Computed values

Q: What does HSEsol give for 3C-silicon carbide [F-43m] (remark: without LO-TO splitting)?
A: The highest Γ-point phonon frequency is 818 cm⁻¹.
Experimentally, SiC (F-43m) has a highest zone-centre phonon of 797.5 cm⁻¹ (3C (zinc blende), 292 K, FTIR reflectance).

Task: estimate the revPBE result for zinc aluminate spinel (remark: without LO-TO splitting).
Answer: highest Γ-point phonon frequency 725 cm⁻¹
When it is measured, the highest zone-centre phonon is 758 cm⁻¹ (single crystal, Raman).

Q: What does LAK give for delafossite copper gallium oxide [R-3m] (remark: without LO-TO splitting)?
A: The highest Γ-point phonon frequency is 703 cm⁻¹.
Experiment gives it a highest zone-centre phonon of 729 cm⁻¹ (rhombohedral delafossite, Raman spectroscopy).

Q: What does r2SCAN+rVV10 give for Ruddlesden-Popper Sr2TiO4 [I4/mmm] (remark: without LO-TO splitting)?
A: The highest Γ-point phonon frequency is 570 cm⁻¹.
As measured, Sr2TiO4 (I4/mmm) has a highest zone-centre phonon of 578 cm⁻¹ (powder, Raman).